DFT-PBEsol gives CsNaCd2As2 (P-3m1) (remark: without LO-TO splitting) a top zone-centre optical mode of 200 cm^-1.
MACE-MPA-0 (machine-learned potential) predicts that ordered Hg0.2Zn0.8S0.4Te0.6 (No. 160) (remark: without LO-TO splitting) has a top zone-centre optical mode of 286 cm^-1.
DFT-PBEsol gives CsBr2 (No. 12) (constrained to the FrBr2 lattice) (remark: without LO-TO splitting) a top zone-centre optical mode of 224 cm^-1.
DFT-PBEsol predicts that Ba2HgO2Br2 (No. 12) (uniaxial [001] strain of +2.4%, laterally clamped) (remark: without LO-TO splitting) has a top zone-centre optical mode of 578 cm^-1.
hybrid DFT (HSE06) gives Sn2PbSi (No. 156) (under 4.5 GPa pressure) (remark: without LO-TO splitting) a top zone-centre optical mode of 454 cm^-1.
DFT-PBEsol gives Ru2PtAl3 (Cmmm) (remark: without LO-TO splitting) a top zone-centre optical mode of 353 cm^-1.
DFT-PBEsol gives trirutile ZnTa2O6 (+3% [001] uniaxial strain) (remark: without LO-TO splitting) a top zone-centre optical mode of 874 cm^-1.
N12 gives tetra-auricupride (AuCu) (-0.8% [001] uniaxial strain) (remark: without LO-TO splitting) a top zone-centre optical mode of 200 cm^-1.
PET-OMat-S (machine-learned potential) predicts that Ba2PCl (No. 166) (remark: without LO-TO splitting) has a top zone-centre optical mode of 218 cm^-1.
DFT (r2SCAN) gives ordered Hf0.5Ti0.5WO4 (No. 65) (remark: without LO-TO splitting) a top zone-centre optical mode of 785 cm^-1.
r2SCAN+D4 predicts that chalcopyrite AgGaS2 (remark: without LO-TO splitting) has a top zone-centre optical mode of 366 cm^-1. When AgGaS2 (I-42d) is measured, the highest zone-centre phonon is 368 cm⁻¹ (a transverse E mode).
DFT-PBEsol gives Ta2TiSiC4 (No. 156) (remark: without LO-TO splitting) a top zone-centre optical mode of 715 cm^-1.
DFT-PBEsol predicts that Cs3TlF4 (No. 160) (biaxially strained by -1% in the (0001) plane) (remark: without LO-TO splitting) has a top zone-centre optical mode of 205 cm^-1.
hybrid DFT (HSE06) gives TiIr7 (No. 225) (biaxially strained by +2% in the (001) plane) (remark: without LO-TO splitting) a top zone-centre optical mode of 206 cm^-1.
HSE12s predicts that Y2ZrN3 (P-3m1) (at 8 GPa) (remark: without LO-TO splitting) has a top zone-centre optical mode of 554 cm^-1.
DFT-PBEsol gives SnSi2Ge3 (No. 156) (remark: without LO-TO splitting) a top zone-centre optical mode of 382 cm^-1.
DFT-PBEsol gives PbSnTe2 (Pmmn) (remark: without LO-TO splitting) a top zone-centre optical mode of 106 cm^-1. Experimentally, Pb0.5Sn0.5Te (alloy, cubic rocksalt, Fm-3m) has a highest zone-centre phonon of 41.13 cm⁻¹ (300 K, inelastic neutron scattering).
DFT (r2SCAN) gives Pt3Sn2Pb (R32) (remark: without LO-TO splitting) a top zone-centre optical mode of 181 cm^-1.
MACE-MPA-0 (machine-learned potential) predicts that HfAuCuAl (F-43m) (remark: without LO-TO splitting) has a top zone-centre optical mode of 226 cm^-1.
DFT (r2SCAN) predicts that In4SbBi3 (No. 215) (remark: without LO-TO splitting) has a top zone-centre optical mode of 159 cm^-1.
DFT-PBEsol predicts that ordered InAs0.5Sb0.5 (No. 129) (remark: without LO-TO splitting) has a top zone-centre optical mode of 158 cm^-1.
SevenNet-l3i5 (machine-learned potential) predicts that PtAu3 (No. 12) (biaxially strained by -1.2% in the (001) plane) (remark: without LO-TO splitting) has a top zone-centre optical mode of 136 cm^-1.
rev-vdW-DF2 gives AlOCl (Pmmn) (remark: without LO-TO splitting) a top zone-centre optical mode of 794 cm^-1.
PET-MAD-S 1.6 (machine-learned potential) predicts that Sc2AlN3 (C2/m) (remark: without LO-TO splitting) has a top zone-centre optical mode of 763 cm^-1.